PBE+D3(BJ) predicts that copper(II) selenide (space group P4/nmm, #129) (ε_[100] = -1.5%, uniaxial) (remark: without LO-TO splitting) has a top zone-centre optical mode of 241 cm^-1. Experimentally, unstrained CuSe (hexagonal CuSe, P63/mmc) has a highest zone-centre phonon of 262 cm⁻¹ (powder, micro-Raman spectroscopy).
r²SCAN predicts that pseudocubic cadmium indium selenide has a conduction-band effective mass of 0.15 mₑ. Experimentally, CdIn2Se4 (P-42m) has an electron mass of 0.15 m_e (α, 300 K, thermoelectric power).
DFT-LDA predicts that copper indium telluride (space group P-4m2, #115) has a computed band gap of 0.00 eV. In the lab, CuInTe2 (I-42d) shows a band gap of 0.95 eV.
SCAN predicts that ScCu2AlO4 (space group P-3m1) has a computed band gap of 2.36 eV.
MACE-MPA-0 (machine-learned potential) predicts that Sn2Ge5Si5 (space group P3m1, #156) has a K0 of 70 GPa.
r²SCAN predicts that HfNbP2 (space group P-3m1) (P-3m1 order with 25% unlike pairs) has a N(E) within ~0.4 eV of EF of 0.440 states/eV per atom.
WC predicts that Co4BC (space group I422, #97) has a net magnetization of 0.58 μ_B/atom.
HSE06@PBE predicts that Na3HF2 (space group C2/m, #12) (ε_[100] = +1.6%, uniaxial) has a computed band gap of 5.32 eV.
PET-OMat-S (machine-learned potential) predicts that Ti2WAl9 (space group P4/mmm, #123) (ε_[001] = -1.6%, uniaxial) has an average volume per atom of 15.6 Å³ per atom.
MS2 gives MnFe2 (space group Cmmm, #65) ((001) in-plane biaxial strain of +1.5%) a net magnetization of 1.72 μ_B/atom.
GFN1-xTB (tight binding) predicts that zinc-blende InAs (space group F-43m) has a Voigt–Reuss–Hill shear modulus of 13.84 GPa, an aggregate Young's modulus Y (VRH) of 38.15 GPa and an E − EWZ of 3.03 meV atom⁻¹. In experiments on InAs (F-43m), the shear modulus is 28 GPa and the Young's modulus is 74 GPa.
HSE06@PBE predicts that CsSnCl2Br perovskite (space group P4/mmm, #123) ((001) in-plane biaxial strain of +2%) has a computed band gap of 1.36 eV. In the lab, unstrained CsSnCl2Br (alloy, Pm-3m) shows a band gap of 2.42 eV (diffuse reflectance).
MACE-MPA-0 (machine-learned potential) predicts that Rh3Pb2Te2 (space group R-3m, #166) has a wavenumber of the lowest-lying optical phonon at the Brillouin zone centre (negative if imaginary) of -29.19 cm^-1.
rev-vdW-DF2 predicts that GeBi2Sb2Te7 (space group P-3m1) (+3% uniaxial strain along [11-20]) has an average volume per atom of 32.7 Å³ per atom.
SevenNet-0 (machine-learned potential) predicts that In2PAs (space group R3m, #160) has a ΔEf of -0.22 eV/atom.
r²SCAN predicts that YAgMg (space group P-62m) has an average volume per atom of 23.5 Å³ per atom. Experiment gives it a volume of 23.37 Å³/atom (diffraction).